DFT results

We ran DFT (r2SCAN) on YCdGa in No. 187 and found that its formation energy is -0.53 eV per atom.
In experiments on YVO4 (I41/amd), the band gap is 3.5 eV. When YVO4 in I41/amd (start: r²SCAN) is calculated with G₀W₀@r2SCAN, the least direct gap by G0W0 from r2SCAN is 5.16 eV and the excess of the least direct gap over the band gap by G0W0 from r2SCAN is 0.00 eV.
We ran hybrid DFT (HSE06) on LuCu$_{4}$Se$_{2}$I$_{3}$ in No. 156 and found that its calculated least direct gap is 1.74 eV, its density is 6.20 g/cm³ and its energy above competing phases is 18 meV/atom.
When Mg$_{6}$NiGe$_{2}$H$_{6}$ in No. 164 is calculated with DFT (r2SCAN), the formation energy is -0.21 eV per atom.
When Sr$_{2}$CdP$_{2}$ in No. 59 is calculated with DFT (r2SCAN), the volume is 27.0 Å³ per atom.
We ran PBEsol, quasi-harmonic to first order on LaCr$_{2}$B$_{6}$ in No. 71 and found that its mean linear thermal expansion at 300 K by PBEsol is 5.8 10⁻⁶/K, its mean linear thermal expansion from 300 to 1000 K by PBEsol is 7.8 10⁻⁶/K and its mean Grüneisen parameter at 300 K by PBEsol is 1.37.
Experimentally, CaGaSi (phase not stated) has a band gap of 0 eV (a metal, no gap). We ran r2SCAN+rVV10 on CaGaSi in No. 187 and found that its calculated band gap is 0.00 eV.
We ran r2SCAN, of the electrons alone, at long wavelengths on orthorhombic As2 Li1 Pd1 Rb1 in Cmcm, no. 63 and found that its refractive index is 3.463 and its birefringence is 1.306.
When orthorhombic Ag2 I4 Pd1 in Cmce, no. 64 is calculated with r2SCAN+rVV10, averaged at 300 K, the mean hole mass is 0.53 mₑ.
We ran DFT (r2SCAN) on Li$_{2}$MgGa in No. 216 and found that its width of the clear window above the lowest plasmon is 0.24 eV, its width of the hyperbolic range of photon energy is 0.00 eV, its chroma C* is 31, its lightness L* is 70, its redness a* is -14 and its yellowness b* is -28.
We ran r2SCAN+rVV10 with independent particles and r2SCAN+rVV10's gap on BiSF in No. 129 and found that its electronic permittivity by independent particles is 11.03 and its spread of the onset of absorption between polarisations is 0.19 eV.
As measured, PtBi (P63/mmc) has a volume of 22.13 Å³/atom (diffraction). We ran vdW-DF-cx on NiAs-type PtBi and found that its volume is 22.8 Å³ per atom.